TiNiCuZn [F-43m] by PBEsol → N(E) within ~0.2 eV of E$_{F}$ 0.798 states/eV per atom, mean magnitude of the group velocity on the Fermi surface 2.945 10⁵ m/s, Hill shear modulus 55.83 GPa, Hill Young's modulus E$_{H}$ 150.4 GPa, stiffness matrix element C11 195.6 GPa, stiffness matrix element C12 147.8 GPa
zirconium nitride [P-62m], (0001) biaxial strain, ε$_{∥}$ = +2.4%, ε$_{⊥}$ = 0 by r2SCAN → N(E) within ~0.2 eV of E$_{F}$ 0.676 states/eV per atom, energy relative to the unstrained structure 23.57 meV/atom, mean in-plane normal stress in the tension-positive convention 11.34 GPa
CaAl$_{2}$Ga$_{4}$ [I4/mmm] by HSE06 → N(E) within ~0.2 eV of E$_{F}$ 0.359 states/eV per atom
hafnium monosulfide [F-43m] by r2SCAN → N(E) within ~0.2 eV of E$_{F}$ 1.117 states/eV per atom, mean magnitude of the group velocity on the Fermi surface 3.416 10⁵ m/s, relative energy vs. the P-6m2 polymorph 791.0 meV/atom
L12 VRh$_{3}$ by SCAN → N(E) within ~0.2 eV of E$_{F}$ 0.509 states/eV per atom, mean magnitude of the group velocity on the Fermi surface 5.232 10⁵ m/s
ScPtC$_{2}$ [P4/nmm], using the ScCoC$_{2}$ cell parameters by optB88-vdW → N(E) within ~0.2 eV of E$_{F}$ 0.222 states/eV per atom
Pb$_{2}$GeSi$_{7}$ [Imm2], using the Sn$_{2}$GeSi$_{7}$ cell parameters by r2SCAN → N(E) within ~0.2 eV of E$_{F}$ 0.042 states/eV per atom
Sc$_{2}$GeS [R-3m] by r2SCAN → N(E) within ~0.2 eV of E$_{F}$ 0.223 states/eV per atom, mean magnitude of the group velocity on the Fermi surface 5.170 10⁵ m/s
Hf$_{2}$MoRu [P4/mmm] by r2SCAN → N(E) within ~0.2 eV of E$_{F}$ 0.987 states/eV per atom, mean magnitude of the group velocity on the Fermi surface 4.580 10⁵ m/s, Hill shear modulus 67.12 GPa, Hill Young's modulus E$_{H}$ 180.0 GPa, stiffness matrix element C11 263.9 GPa, stiffness matrix element C12 168.1 GPa
MgAgInSn [P3m1], using the MgPdInSn cell parameters by HSE06 → N(E) within ~0.2 eV of E$_{F}$ 0.213 states/eV per atom, mean magnitude of the group velocity on the Fermi surface 10.93 10⁵ m/s
Rh$_{2}$In$_{2}$Sn [P-3m1], +3% biaxial strain parallel to (0001) by LDA → N(E) within ~0.2 eV of E$_{F}$ 0.551 states/eV per atom
Y2AgAuTe [P-6m2], at 6 GPa by HISS → N(E) within ~0.2 eV of E$_{F}$ 0.715 states/eV per atom
TiSiTaC$_{3}$ [Imm2] by HSEsol → N(E) within ~0.2 eV of E$_{F}$ 0.192 states/eV per atom
TaAu$_{5}$ [P4/mmm] by HSE06 → N(E) within ~0.2 eV of E$_{F}$ 0.357 states/eV per atom, Hill shear modulus 43.22 GPa, Hill Young's modulus E$_{H}$ 119.2 GPa, stiffness matrix element C11 225.2 GPa, stiffness matrix element C12 119.2 GPa, stiffness matrix element C13 146.8 GPa
TiIrCoAl [F-43m] by HSE06 → N(E) within ~0.2 eV of E$_{F}$ 0.205 states/eV per atom, spin polarization near the Fermi level 100 %, Hill shear modulus 110.4 GPa, Hill Young's modulus E$_{H}$ 279.7 GPa, stiffness matrix element C11 299.9 GPa, stiffness matrix element C12 150.5 GPa
HfCuSi$_{2}$ [P4/nmm], +1.2% biaxial strain parallel to (001) by PBEsol → N(E) within ~0.2 eV of E$_{F}$ 0.416 states/eV per atom, energy relative to the unstrained structure 3.296 meV/atom, mean in-plane normal stress in the tension-positive convention 2.890 GPa
Ti3AuAl2 [P4/mmm], on the lattice of Ti3CuAl2 by PBEsol → N(E) within ~0.2 eV of E$_{F}$ 0.890 states/eV per atom, Drude ħω_p (rms average over x, y and z) 4.423 eV, in-plane Drude plasma frequency 4.910 eV, ħω_p,c 3.235 eV, orientation-averaged ρλ product 9.464 10⁻¹⁶ Ω m², basal-plane ρλ 7.635 10⁻¹⁶ Ω m²
palladium [Fm-3m] by HSE06 → N(E) within ~0.2 eV of E$_{F}$ 1.497 states/eV per atom, mean magnitude of the group velocity on the Fermi surface 3.741 10⁵ m/s
full-Heusler Co$_{2}$FeAl by r2SCAN → N(E) within ~0.2 eV of E$_{F}$ 0.283 states/eV per atom, mean magnitude of the group velocity on the Fermi surface 5.991 10⁵ m/s, spin polarization near the Fermi level 32.32 %, largest atomic spin magnetic moment 2.945 μB [observed: CoFe0.5Al0.5 (Pm-3m): ordered moment = 2.68 μB (film, 10 nm, for Fe, 300 K, XMCD sum rules)]
Ta$_{4}$CoSi [I422], [110] axis strained uniaxially by -0.8% by r2SCAN → N(E) within ~0.2 eV of E$_{F}$ 0.842 states/eV per atom, energy relative to the unstrained structure 0.954 meV/atom, applied uniaxial stress (σ > 0 for tension) -2.568 GPa
Zr$_{4}$AgCu [P4/mmm] by M06-SX → N(E) within ~0.2 eV of E$_{F}$ 0.369 states/eV per atom
vanadium ditelluride [P-3m1] by HSE06+D3(BJ) → N(E) within ~0.2 eV of E$_{F}$ 0.385 states/eV per atom, spin polarization near the Fermi level 44.26 %, largest atomic spin magnetic moment 1.832 μB
Y2TiNbSi2 [P-4m2] by r2SCAN (remark: doubtful: two programs disagree under PBEsol) → N(E) within ~0.2 eV of E$_{F}$ 0.631 states/eV per atom, Drude ħω_p (rms average over x, y and z) 2.654 eV, in-plane Drude plasma frequency 3.028 eV, orientation-averaged ρλ product 22.16 10⁻¹⁶ Ω m², basal-plane ρλ 17.03 10⁻¹⁶ Ω m², ρ × λ parallel to the c axis 55.80 10⁻¹⁶ Ω m²
ErCoCu [Imma] by PBEsol → N(E) within ~0.2 eV of E$_{F}$ 2.329 states/eV per atom, spin polarization near the Fermi level -83.63 %, largest atomic spin magnetic moment 2.461 μB